First-principles data

Zr0.938Mn0.062O2 in P21/c, random alloy; r2SCAN meta-GGA; formation energy per atom -3.61 eV per atom
BaCuP in P63/mmc; r2SCAN meta-GGA; formation energy per atom -0.89 eV per atom
Bi2NiF8 in C2/m; r2SCAN+U+rVV10; formation energy per atom -2.44 eV per atom
YTi2O5 in Pmmn; r2SCAN+U; formation energy per atom -3.43 eV per atom
LuV0.625Ni0.375O3 in Pnma, random alloy; r2SCAN+U; formation energy per atom -3.04 eV per atom
Ba4CaS5 in R-3m; r2SCAN+rVV10; formation energy per atom -2.42 eV per atom
GexCd1−xTe (x = 0.933) in R3m, random mixed crystal; r2SCAN+rVV10 (remark: The semilocal gap was 0.08 eV narrower at other k-points than at the end members' valleys, so the gap is too wide by about that); formation energy per atom -0.07 eV per atom
CuBS2 in I-42d; r2SCAN meta-GGA; formation energy per atom -0.45 eV per atom
(AsxSb1−x)2Te3 (x = 0.7335) in R-3m, random mixed crystal; r2SCAN+rVV10; formation energy per atom -0.02 eV per atom
1T-titanium disulfide in P-3m1; r2SCAN+rVV10; formation energy per atom -1.51 eV per atom; vs experiment: formation enthalpy -407.1 kJ/mol (hexagonal, 298 K)
ZnGe(As1−xPx)2 (x = 0.75) in I-42d, random mixed crystal; r2SCAN meta-GGA; formation energy per atom -0.27 eV per atom
Zr4Ta2C5 in C2/m; r2SCAN meta-GGA; formation energy per atom -0.92 eV per atom
La4Ti5Si4O22 in C2/m; r2SCAN+U; formation energy per atom -3.46 eV per atom
Y3Ir2 in I4/mcm; r2SCAN meta-GGA; formation energy per atom -0.82 eV per atom
Zr1.25Y3.75Si3 in P63/mcm, random mixed crystal; r2SCAN meta-GGA; formation energy per atom -0.74 eV per atom
PdGeTe3 in C2/m; r2SCAN+rVV10; formation energy per atom -0.15 eV per atom
Mo(S1−xTex)2 (x = 0.1165) in P63/mmc, random mixed crystal; r2SCAN+rVV10; formation energy per atom -0.90 eV per atom
lanthanum stannate pyrochlore; r2SCAN meta-GGA; formation energy per atom -2.81 eV per atom; vs experiment: formation enthalpy -3091 kJ/mol (drop solution calorimetry with the oxides' enthalpies)
gold in Fm-3m; r2SCAN meta-GGA; formation energy per atom 0.00 eV per atom
cubic lanthanum titanium trioxide in Pm-3m; r2SCAN meta-GGA; formation energy per atom -3.48 eV per atom
InGeSe in R-3m; r2SCAN+rVV10; formation energy per atom -0.43 eV per atom
rock-salt strontium oxide in Fm-3m; r2SCAN meta-GGA; formation energy per atom -2.98 eV per atom; vs experiment: formation enthalpy -141.1 kcal/mol, or -3.059 eV/atom (298 K)
scheelite-type CaMoO4 in I41/a; r2SCAN meta-GGA; formation energy per atom -2.75 eV per atom; vs experiment: formation enthalpy -1546 kJ/mol, or -2.6705 eV/atom (powellite, tetragonal, 298 K)
AgI2 in P-1; r2SCAN+rVV10; formation energy per atom -0.17 eV per atom